According to PBEsol, Hg2Sn2As3Sb (C2, monoclinic) has an atomic volume of 29.6 Å^3/atom.
According to PBEsol+U, copper indium gallium telluride (Cu2InGaTe4) (I-4, tetragonal) (pressure: 8 GPa) has an atomic volume of 25.1 Å^3/atom.
Measurements on MgSiO3 (Pbca) at ambient pressure find a volume of 10.41 Å³/atom (diffraction). At the HSE06 level, high-pressure clinoenstatite (MgSiO3) (C2/c) (at 2 GPa) shows an atomic volume of 10.0 Å^3/atom.
At the r²SCAN+rVV10 level, intermetallic VNi5 (F-43m, cubic) shows an atomic volume of 10.9 Å^3/atom.
According to HSE06, MgCd4Te5 (R3m) has an atomic volume of 35.0 Å^3/atom.
At the r2SCAN level, Zn3SnO (Pm-3m) (remark: doubtful) shows an atomic volume of 15.6 Å^3/atom.
In experiments on Lu2C3N6 (R32), the volume is 15.16 Å³/atom (293 K, diffraction). According to SevenNet-0 (machine-learned potential), Lu2C3N6 (C2/m) has an atomic volume of 12.2 Å^3/atom.
At the r2SCAN level, Mg2PbSiPAs3 (P1, triclinic) shows an atomic volume of 25.5 Å^3/atom.
According to PET-OMat-S (machine-learned potential), intermetallic CaMgCu (I4mm, tetragonal) has an atomic volume of 22.4 Å^3/atom.
At the HSE12s level, tetragonal Cu2CdGeSe4 (ε_[100] = -0.8%, uniaxial) shows an atomic volume of 23.4 Å^3/atom.
According to WC, strontium calcium arsenide (Sr7CaAs4) (R3m, rhombohedral) has an atomic volume of 40.1 Å^3/atom.
At the N12 level, Ta5NbN6 (P-6) shows an atomic volume of 11.1 Å^3/atom.